First-principles data

With PBEsol, we obtain for Al4AuInY (P4/mmm) a bulk modulus B of 83 GPa. Calculations on Ta4Nb3 (I4/mmm) with mBEEF yield a mean density of states in a window of roughly ±0.2 eV centred on EF of 1.420 states/eV per atom. Calculations on GeRu (P6/mmm) (lattice fixed to that of FeGe) with PBEsol+DMFT yield a calculated bandgap energy of 0.00 eV. In the lab, unstrained GeRu (B20 cubic, P213) shows a band gap of 0.15 eV (ceramic, electrical resistivity). With LDA, we obtain for MgMn3Se3Te (P3m1) (remark: not the ground state) a total magnetic moment per atom of 1.83 μB per atom. Calculations on FeHfRh2 (P4/mmm) with PBEsol (remark: not the ground state) yield a wavenumber of the lowest-lying optical phonon at the Brillouin zone centre (negative if imaginary) of 128.8 1/cm. With r²SCAN+SOC, we obtain for C4HfNbTa2 (Pmm2) a ΔHf of -0.84 eV/atom. With rev-vdW-DF2, we obtain for CN2O2Y2 (P63/mmc) (uniaxial strain ∥ [0001]: +1.5%) a calculated bandgap energy of 3.82 eV. With PBEsol, we obtain for CaMgZn (I4mm) a bulk resistivity × MFP, basal plane of 12.93 10⁻¹⁶ Ω m² and a ρ0 × λ (∥ c) of 11.30 10⁻¹⁶ Ω m². Calculations on BaCaN4 (C2) with PBEsol yield a mean density of states in a window of roughly ±0.2 eV centred on EF of 0.457 states/eV per atom, a Hill shear modulus of 29.55 GPa, an isotropic Young's modulus in the Voigt–Reuss–Hill (VRH) scheme of 76.39 GPa, an isotropic Poisson ratio (VRH) of 0.292, a polycrystalline P-wave velocity of 4.842 km s⁻¹ and a transverse elastic wave velocity in the polycrystal of 2.623 km s⁻¹. With r²SCAN, we obtain for Nb2Ti3Ir (R-3m) a ΔHf of -0.38 eV/atom. With r²SCAN+D3(BJ)-ATM, we obtain for Cu2In2SSeTe2 (C2) a mean atomic volume of 26.1 Å3/atom. Calculations on CsH2I4Rb (I422) with WC yield an electron effective mass m* of 0.29 m₀.